DFT results

MoSeTe (R3m), nanosheet, 4-layer-thick film
functional: PBE+D3(BJ)
remark: doubtful
work function: 5.3 eV

Al3GaB2P6 (Pm)
functional: PBE
mean electron mass: 0.40 m_e

IrPd (P4/mmm)
functional: PBE
elastic constant C33: 340.9 GPa
elastic constant C44: 146.4 GPa
Poisson's ratio (Hill average): 0.304
longitudinal speed of sound in a polycrystal: 4.942 km/s
transverse speed of sound in a polycrystal: 2.622 km/s
elastic Debye temperature: 355.5 K

L10 PdZn(101) (P4/mmm), film thickness 4.4 Å
functional: PET-MAD-S 1.6 (machine-learned potential)
surface energy: 1.3 J/m2

WMoSe4 (Pmmn), sheet, 1 layer
functional: HSE06
electron affinity: 3.5 eV

Ga5Al3As8 (P3m1), point defect V_Ga[0] (site 3 of 5), 48 atoms/cell
functional: r2SCAN
remark: doubtful: the moment doesn't fit the electron count, so bands are partly filled on this k-mesh
net spin moment of the cell: 1.667 μB
largest spin moment on one atom: 0.148 μB

TiGeSi (P2/c)
functional: LDA
calculated band gap: 0.0 eV

Li3AgF4 (Im-3m)
functional: revPBE+D3(BJ)
remark: doubtful
hole mass (harmonic mean over directions): 1.228 m_e

SiGeO4 (P63)
functional: PBE
remark: doubtful: the cell and its end members may not have kept one structure
energy of mixing from SiO2 and GeO2 in the P6322 structure: 12.78 meV/atom

VF3 (vanadium(III) fluoride) (R-3c), point defect Hf_V, 25% Hf doping
functional: PBE
lattice constant a: 5.548 Å
lattice constant c: 13.82 Å
mean distance from the doped site to its 6 nearest neighbours: 2.019 Å
change in volume per atom: 13.23 %

Ta2PdS6 (C2/m), sheet, 1 layer
functional: rev-vdW-DF2
work function: 5.6 eV

Sr2HfTiO6 (I4/m), (100) surface, 11.3 Å film
functional: PBE
mean distance to the nearest neighbour: 2.053 Å
distance between the film's outermost nuclei: 10.49 Å
shortest distance between two atoms: 1.770 Å

Sn4Se5S3 (Cm)
functional: MACE-MPA-0+D3(BJ) (machine-learned potential)
shear modulus (Hill average): 19.86 GPa
Young's modulus (Hill average): 49.02 GPa
Poisson's ratio (Hill average): 0.234

FeSi-type ruthenium monosilicide (P213), point defect V_Si[0], Si-rich limit, 32-atom supercell
functional: PBEsol
defect formation energy: 3.3 eV

HfZrSiGeO8 (I-4m2)
functional: SevenNet-l3i5 (machine-learned potential)
elastic constant C44: 83.89 GPa
highest zone-centre vibration of the computed cell: 944.8 cm⁻¹
energy of mixing from HfZrSi2O8 and HfZrGe2O8 in the I-4m2 structure: 3.719 meV/atom
Poisson's ratio (Hill average): 0.312
longitudinal speed of sound in a polycrystal: 7.369 km/s
transverse speed of sound in a polycrystal: 3.849 km/s

Mo2S2SeTe (Pm), sheet, 2 layers
functional: r²SCAN+rVV10
hole mass (harmonic mean over directions): 2.025 m_e

WMoTe4 (P21/m)
functional: PBE+rVV10L
remark: doubtful: it includes the strain energy of another functional's geometry
energy of formation: -0.1 eV/atom

In2SeS (R3m), sheet, 4 layers
functional: PBE+D3(BJ)
calculated smallest direct gap: 0.788 eV

Li7SbO6 (R3), point defect Li_i[0], 28-atom cell, μ_i = μ_i(pure element)
functional: PBEsol
defect formation energy: -0.2 eV

tetragonal BaTiO3 (P4mm), neutral Ba vacancy, 30-atom cell
functional: PBE
mean outward shift of the defect site's first shell of neighbours: 0.043 Å
largest shift of a host atom: 0.094 Å

IrSbTe(100) (Pca21), film thickness 9.6 Å
functional: HSE06@PBE
remark: doubtful: the step to a band edge, which was taken from another method's bands, may not hold here
ionization energy: 5.1 eV

WMo2ReS8 (Pmm2), point defect P_S (next to 1 Mo and 2 W), 6.25% P doping
functional: optB88-vdW
density of states within about 0.4 eV of the Fermi level: 0.298 states/eV per atom

CuTlSe2(110) (I-42d), film thickness 6.2 Å
functional: WC
surface energy: 0.4 J/m2

Fe3Sn(110) (Fm-3m), film thickness 4.2 Å
functional: RPBE
net moment: 1.8 μB/atom

zincite (zinc(II) oxide), (10-10) surface plane, film thickness 5.7 Å
functional: HSE06@PBE
electron affinity: 4.4 eV
lab value: electron affinity = 4.6 eV ((10-10) face)

CsCl-type NiGa, point defect V_Ga[0], Ga-rich limit, 32-atom supercell
functional: r²SCAN+SOC
defect formation energy: 1.3 eV

rutile-type chromium dioxide
functional: PBEsol
lattice constant a: 4.397 Å
lattice constant c: 2.890 Å
density: 4.993 g/cm³
mean distance to the nearest neighbour: 1.886 Å
shortest distance between two atoms: 1.886 Å
lab value: a = 4.422, c = 2.918 Å (tetragonal), density = 4.89 g/cm³ (tetragonal, 298 K)

HfSn2S6, nanosheet
functional: PBE
calculated band gap: 1.0 eV

YScTa2O8 (P2), point defect P_O (next to 1 Ta), 1 in every 16 substituted
functional: PBE
calculated widest gap near the Fermi level: 1.465 eV
calculated gap between filled and empty levels: 0.358 eV

WMoSi4 (P4/mmm)
functional: optB88-vdW
density of states within about 0.4 eV of the Fermi level: 0.137 states/eV per atom

WAsBr (Pm)
functional: r²SCAN+D3(BJ)
energy of formation: 0.0 eV/atom

B2 ScAg
functional: PBE
volume: 20 Å³/atom
lab value: volume = 19.86 Å³/atom (diffraction)